DFT results

When Ga2SSe2 in P3m1 (at 3 GPa) is calculated with PBE+D3(BJ) (remark: doubtful: the result may have an error that comes from the set-up or the analysis), the mean distance from the Ga site to its first shell of neighbours is 2.512 Å.
We ran DFT-PBEsol on VPbO₄ in Cmmm (constrained to the VSnO₄ lattice) (remark: doubtful) and found that its density of states within about 0.2 eV of the Fermi level is 0.177 states/eV per atom and its spin polarisation near the Fermi level is 52.01 %.
When ordered GaTe₀.₅Se₀.₅ in P3̄m1 (under uniaxial strain of -1.2% in the [0001] direction) is calculated with PBE+D3(BJ) (remark: without LO-TO splitting), the highest zone-center phonon frequency is 295 cm⁻¹.
When ReMoS2Te2 in P3m1 (-0.8% biaxial strain in the (0001) plane) is calculated with DFT (LDA), the density of states within about 0.2 eV of the Fermi level is 0.413 states/eV per atom.
When AgCuS in Cmcm (-1.5% biaxial strain in the (001) plane) is calculated with DFT-PBEsol (remark: doubtful: it relaxed to a cell whose proportions differ from the given one's by over 8%), the lowest optical phonon at the zone centre (negative if imaginary) is 25.13 cm⁻¹.
We ran PET-OMAD-S+D3(BJ) (machine-learned potential) on anti-litharge copper(I) iodide (under uniaxial strain of -2% in the [110] direction) and found that its volume is 23.1 Å³ per atom. Measurements on unstrained CuI (F-43m) find a volume of 27.74 Å³/atom (diffraction).
When Zn₂GeHfO₆ in R3 (+1.6% equibiaxial strain in (0001)) is calculated with hybrid DFT (HSE06), the calculated smallest direct gap is 4.544 eV.
We ran SevenNet-0 (machine-learned potential) on W3MoGeSi7 in I4mm (-3% biaxial strain in the (110) plane) and found that its volume is 13.6 Å³ per atom.
When a sheet of CaH2O2 is calculated with DFT-PBEsol, the ionization potential is 4.83 eV.
When cubic strontium stannate is calculated with DFT (LDA), the volume is 13.2 Å³ per atom. Measurements on SrSnO3 (Pnma) find a volume of 13.07 Å³/atom (diffraction).
We ran optB88-vdW on Al₇As₄Sb₃ in R3m and found that its hole mass (harmonic mean over directions) is 0.248 m_e.
When zinc-blende AlP in F-43m (-0.8% biaxial strain in the (111) plane) is calculated with MACE-MPA-0 (machine-learned potential), the energy relative to the unstrained cell is 1.677 meV/atom and the mean in-plane stress, positive in tension is -1.636 GPa.
When AlNO₄ in I4̄ is calculated with MACE-MPA-0 (machine-learned potential), the formation energy is -1.17 eV per atom.
When Al₂NP in P4̄m2 is calculated with DFT (LDA), the elastic Debye temperature is 632.3 K.
We ran HSE06@PBE on a freestanding sheet of platinum dioxide (+0.8% in-plane biaxial strain) and found that its electron affinity is 4.85 eV.
We ran PET-OMat-S (machine-learned potential) on Mn6ZnGeC2 in P4/mmm and found that its lowest optical phonon at the zone centre (negative if imaginary) is 114.0 cm⁻¹.
When ordered SnGe₀.₅Si₁.₅N₄ in Pm (under uniaxial strain of -2.4% in the [001] direction) is calculated with DFT (LDA), the calculated band gap is 1.82 eV.
When LaBiAl2O6 in P-3m1 is calculated with DFT (r2SCAN), the mean electron effective mass is 0.48 electron masses.
When Al2B4N3As3 in Amm2 (on the lattice of Al2B4N3P3) is calculated with HSEsol, the calculated band gap is 0.94 eV.
When Ti₃HfCN₃ in R3m is calculated with DFT-PBE, the formation energy is -1.53 eV per atom.
When ordered TiTa₀.₅Nb₀.₅Se₄ in C2/m is calculated with SevenNet-0 (machine-learned potential), the formation energy is -0.84 eV per atom.
We ran PBE+D3 on Se in P3121 and found that its volume is 25.4 Å³ per atom. When it is measured, the volume is 27.10 Å³/atom (diffraction).
When TaNbN2 in P-3m1 is calculated with MACE-MPA-0 (machine-learned potential), the formation energy is -1.10 eV per atom.
When Fe₂Pd₃Ag₃ in P4mm (constrained to the Fe₂Co₃Ag₃ lattice) is calculated with DFT-PBEsol, the net magnetic moment is 0.91 μB per atom.